{"compound": "Zr3RhAl3Si2", "space_group": "P-62m", "method": "r2SCAN meta-GGA", "theoretical E_gap [eV]": 0.00}
{"compound": "RbLaGeSe4", "space_group": "P21", "method": "HSE06 hybrid DFT", "theoretical E_gap [eV]": 2.53}
{"compound": "BaCaS2", "space_group": "P63/mmc", "method": "r2SCAN+rVV10", "theoretical E_gap [eV]": 2.35}
{"compound": "LaAlGe", "space_group": "P-6m2", "method": "r2SCAN meta-GGA", "theoretical E_gap [eV]": 0.00, "observed": "LaAlGe (I41md): band gap = 0 eV (a metal, no gap)"}